First-principles data

DFT-PBE run on Ge7C [P-43m], point defect Si_C, 1 out of 4 finished: density of states within about 0.4 eV of the Fermi energy = 0.082 states/eV per atom
DFT-r2SCAN run on Sn2SiGeO8 [Pmmm] (remark: doubtful: the cell and its end members may not have kept one structure) finished: energy of mixing ΔE_mix (reference states: SnGeO4 and SnSiO4, both in space group Pmmm) = -1.906 meV per atom
DFT-PBEsol run on Tl3AsSe2S [Cm] finished: hole effective mass mh* harmonically averaged over directions = 0.293 m0, highest zone-center phonon frequency of the computed cell = 335.2 1/cm, energy of mixing ΔE_mix (reference states: Tl3AsSe3 and Tl3AsS3, both in space group R3m) = 1.768 meV per atom
DFT-r2SCAN run on InAl2N2P(11-20) [P3m1], 3.5 Å slab finished: electron affinity χ = 3.6 eV
PBE+D3(BJ) run on Zr2N2ClBr [R3m], atomically thin sheet, layer count 3 (remark: doubtful) finished: electron affinity χ = 5.4 eV
DFT-PBE run on ZrSiN2O(010) [Cc], 11.5 Å slab finished: mean NN distance = 1.728 Å, separation of the film's two opposite outermost atomic planes = 10.26 Å, minimum interatomic distance = 1.613 Å
PBE+D3(BJ) run on ordered Hf0.5Zr0.5S2 [P2/m], atomically thin sheet, layer count 3 finished: calculated Eg^dir = 1.002 eV
DFT-PBEsol run on ordered Sn0.5Si0.5O2 [P2_1] finished: Debye characteristic temperature from elastic data = 334.7 K
PBE+D3(BJ) run on manganese rhenium sulfide MnReS4 [P-1] finished: E_form = -0.7 eV/atom
PBE0@PBE run on cubic K2SiF6(110) [Fm-3m], 5.7 Å slab finished: calculated electronic band gap = 9.7 eV [measured: bulk K2SiF6 (Fm-3m): optical gap = 9.6 eV (powder, 7.3 K, exciton peak in synchrotron VUV luminescence excitation spectrum)]
MACE-MPA-0 (machine-learned potential) run on vanadium manganese carbide VMnC [I-4m2], (100) surface, 3.9 Å slab finished: surface energy = 1.9 J/m²
DFT-HSE06 run on C, atomically thin sheet, with +2% equibiaxial strain applied in the sheet plane (remark: doubtful) finished: vacuum work function = 4.4 eV
HSE06@PBE run on hafnium zirconium selenide Hf2ZrSe6 [P-31m], atomically thin sheet, 1 ML finished: calculated Eg^dir = 2.293 eV
DFT-PBEsol run on hafnium platinum silicide HfPtSi [Pnma] finished: cell parameter a = 6.541 Å, lattice parameter b = 3.873 Å, c = 7.504 Å, crystallographic density Dx = 14.04 g/cc, mean NN distance = 2.554 Å, minimum interatomic distance = 2.467 Å [measured: a = 6.544, b = 3.88, c = 7.5 Å (X-ray diffraction, on the paper's own axes)]
DFT (LDA) run on magnesium cadmium zinc telluride MgCdZnTe3 [P6_3mc], (10-10) surface, 11.6 Å slab (remark: doubtful: it includes the strain energy of another functional's geometry) finished: surface energy = 0.4 J/m²
PBE+D3(BJ) run on ordered WS0.5Se1.5 [P3m1], point defect Li_i×, 24 atoms per supercell finished: calculated largest energy gap near the Fermi level = 0.845 eV, calculated occupied-unoccupied gap = 0.000 eV
DFT-PBEsol run on aluminum hafnium carbide Al4Hf2C5 [C2/m], point defect N_C (next to 5 Al), 1 out of 15 finished: cell parameter a = 5.713 Å, lattice parameter b = 3.299 Å, c = 13.68 Å, avg. dopant–NN distance (5 neighbors) = 2.048 Å, ΔV/V (per-atom volumes) = -0.860 %
DFT-PBEsol run on Hf2MoSiC4 [P3m1] finished: density of states within about 0.4 eV of the Fermi energy = 0.280 states/eV per atom
DFT-PBE run on Cd2ZnS2Se(11-20) [P3m1], 6.2 Å slab finished: surface energy = 0.3 J/m²
DFT-PBE run on Sn3Si3CGe5 [P3m1] finished: density of states within about 0.4 eV of the Fermi energy = 0.116 states/eV per atom
PBE+D3(BJ) run on In2SeS [P-3m1], sheet, 3 layers finished: mean NN distance = 2.598 Å, z_max − z_min of the atomic positions = 21.72 Å, average spacing between neighboring layers = 8.223 Å
PBE+D3(BJ) run on InGaSSe [R3m] finished: electron effective mass = 0.12 m0
DFT-PBEsol run on TaNbN [P3m1], neutral H interstitial, 27-atom cell, from the pure elements finished: energy of formation = -0.1 eV
DFT-PBEsol run on Cd5S3Se2 [Cm], P substituting for Se (site 1 of 2), 1 in 6 finished: cell parameter a = 7.205 Å, lattice parameter b = 4.162 Å, c = 17.30 Å, avg. dopant–NN distance (4 neighbors) = 2.478 Å, ΔV/V (per-atom volumes) = -0.887 %
HSEsol run on InAlPSb [Pmm2] finished: calculated largest energy gap near the Fermi level = 0.831 eV, calculated occupied-unoccupied gap = 0.831 eV
rev-vdW-DF2 run on GeC [P6_3/mmc], atomically thin sheet, 1 ML finished: mean NN distance = 1.864 Å, z_max − z_min of the atomic positions = 0.000 Å, cell parameter a = 3.229 Å
revPBE run on Be4Zn6SeS3Te6 [Pm] (remark: doubtful: it includes the strain energy of another functional's geometry) finished: energy of mixing ΔE_mix (reference states: Be2Zn3Se2Te3 and Be2Zn3S2Te3, both in space group Cm) = -3.835 meV per atom
DFT-r2SCAN run on Cd5S2Se2Te [I-4m2] finished: cell parameter a = 4.348 Å, c = 30.27 Å, crystallographic density Dx = 5.290 g/cc, mean NN distance = 2.629 Å, minimum interatomic distance = 2.568 Å
DFT-PBE run on PdSn4 [Ccce], (001) surface, 9.8 Å film (remark: doubtful) finished: density of states within about 0.2 eV of the Fermi energy = 0.597 states/eV per atom
DFT (LDA) run on zinc-blende GaBi finished: density of states within about 0.2 eV of the Fermi energy = 0.102 states/eV per atom
DFT-PBE run on WGeSi [Amm2] finished: density of states within about 0.4 eV of the Fermi energy = 0.196 states/eV per atom
DFT-r2SCAN run on niningerite (MgS), point defect S_i×, 32 atoms per supercell finished: displacement d_max of the most displaced host atom = 0.964 Å